Simulation summary

B2 C2 Ca1 (#140) / r²SCAN+rVV10 / density 2.72 g/cm3 / cohesive energy 6.49 eV atom⁻¹
ordered In0.5Al0.5I2 (#121) / HSE06+D3 / V/N 40.8 Å^3/atom
Al4 Ba1 N1 Na1 O6 (#33) / DFT (PBEsol) / donor level depth E_C − E_D (hydrogenic model) 66.41 meV / effective donor Bohr radius a_D 10.5 Å / static permittivity ε_s in the screened Coulomb potential of a point charge 10.7
ordered TlIn0.5Ga0.5F3 (#225) / r²SCAN+rVV10 / electron band mass 0.57 m₀
dysprosium aluminum oxide DyAlO3 (#74) / DFT (r2SCAN) / E_f -3.65 eV atom⁻¹; vs experimental value: DyAlO3 (perovskite, Pnma): formation enthalpy -1794.6 kJ/mol, or -3.72 eV/atom (298 K)
CaNi3Cu2 (P6/mmm) / DFT (r2SCAN) / calculated VBM–CBM gap 0.00 eV
BaNiSn3 intermetallic (#107) / DFT (r2SCAN) / density 7.16 g/cm3 / signed distance to the hull of all other phases (positive above) 10 meV per atom / cohesive energy 3.79 eV atom⁻¹ / density of states at the Fermi level 0.38 per eV per atom
KYO2 (R-3m) / DFT (r2SCAN) / total magnetic moment per atom 0.00 μB per atom
strontium nickel gallium oxide Sr5Ni3Ga2O14 (#5) / DFT (r2SCAN) / E_f -2.15 eV atom⁻¹
cesium barium bromide CsBaBr3 (#161) / a calculation of Eu²⁺'s light (r²SCAN+U ΔSCF and a learned potential's force constants) / luminescence bandwidth of divalent europium at 300 K 210 meV
SiMe(NMe2)3, 400 °C / B3LYP-D3(BJ) energies with OrbMol vibrations in transition-state theory / common logarithm of the selectivity for the oxide surface 7.67
F1 O1 Sc1 (#70), (110) slab / DFT (r2SCAN) / E_vac − E_VBM 7.47 eV
lithium titanium oxide Li2TiO3 (#12) / r²SCAN+rVV10 / total magnetic moment per atom 0.00 μB per atom
HfCl2 (R-3m), (0001) surface / HSE06, with the vacuum from r²SCAN+rVV10 / HSE06-calculated ionization energy (IE) 3.96 eV / E_vac − E_CBM (HSE06, most stable face) 2.59 eV
Cd1 O4 Rb2 Si1 (#20) / DFT (r2SCAN) / calculated VBM–CBM gap 3.24 eV
yttrium palladium selenide YPd3Se4 (#223), (310) slab / r²SCAN+rVV10 / surface formation energy 0.84 J/m²
potassium silver vanadium selenide K2AgVSe4 (#70), neutral Se-site vacancy, Se-rich regime / r²SCAN+rVV10 / ΔE_f 2.53 eV
Ge3 Hf5 Si1 (#62), O interstitial / DFT (r2SCAN) / interstitial oxygen binding energy 3.19 eV / V(host + one O atom) − V(host) 7.7 Å3 / M_tot(host cell + one O atom) − M_tot(host cell) 0.00 μ_B
aluminum actinium oxide AlAcO3 (#221) / DFT (r2SCAN) / density 8.70 g/cm3 / signed distance to the hull of all other phases (positive above) -112 meV per atom / cohesive energy 6.72 eV atom⁻¹
B1 Li3 O5 Si1 (#33) / DFT (r2SCAN) / total magnetic moment per atom 0.00 μB per atom
lead cobalt niobium oxide Pb2CoNbO6 (#107) / r²SCAN+U / V/N 13.8 Å^3/atom
Ti2NbMo2Cu3 intermetallic (#123) / DFT (r2SCAN) / V/N 14.6 Å^3/atom
FeNiAl2 intermetallic (#225) / DFT (r2SCAN) / density 5.91 g/cm3 / cohesive energy 4.57 eV atom⁻¹ / density of states at the Fermi level 0.31 per eV per atom
La3Sn intermetallic (#139), (100) slab / DFT (PBE) / workfunction 2.97 eV